{"formula": "CaCoOS", "sg": "Cmc21", "case": "+3% shear strain between [010] and [100]", "xc": "HISS", "magnetic moment per atom [μB/atom]": 0.0}
{"formula": "ZrGe2", "sg": "Cmcm", "xc": "SOGGA", "volume [Å3/atom]": 18, "lab value": "volume 17.78 Å³/atom (diffraction)"}
{"formula": "Mo3S5Te", "sg": "Cm", "xc": "rVV10", "calculated density [g cm⁻³]": 5.325, "average nearest-neighbor distance [angstrom]": 2.471, "unit cell dimension a [angstrom]": 5.667, "lattice parameter b [angstrom]": 9.810, "length of lattice vector c [angstrom]": 6.712, "β (conventional cell) [deg]": 105.8}
{"formula": "GeTe2", "sg": "Fdd2", "xc": "DD-r2SCANH", "calculated Eg^dir [eV]": 1.524}
{"formula": "Li2CdSnBr6", "sg": "R3", "xc": "DFT-PBEsol", "minimum optical phonon frequency ω_min at the Γ point (imaginary modes negative) [1/cm]": 51.53, "direction-averaged optical dielectric constant": 4.778, "directionally averaged long-wavelength refractive index": 2.186}
{"formula": "BaAu3", "sg": "R-3m", "xc": "SOGGA11", "remark": "doubtful", "mean Fermi speed [10⁵ m/s]": 7.000}
{"formula": "211 MAX phase Ta2AlC", "xc": "SCAN", "volume [Å3/atom]": 14}
{"formula": "Be2HgZnSe4", "sg": "Cm", "xc": "DFT-HSE06", "minimum optical phonon frequency ω_min at the Γ point (imaginary modes negative) [1/cm]": 33.52}
{"formula": "InRhTe2", "sg": "R-3m", "xc": "DFT-r2SCAN", "calculated bandgap energy [eV]": 0.0}
{"formula": "Pd2AgAs", "sg": "Fm-3m", "xc": "DFT-PBEsol", "formation energy [eV/atom]": -0.2}
{"formula": "zinc-blende SrO", "xc": "HSE06+BSE", "n(589 nm) with excitonic effects": 1.938, "lab value": "SrO (Fm-3m): refractive index 1.871 (at 589 nm)"}
{"formula": "1T-HfSe2", "sg": "P-3m1", "xc": "PET-OMat-S+D3(BJ) (machine-learned potential)", "volume [Å3/atom]": 24}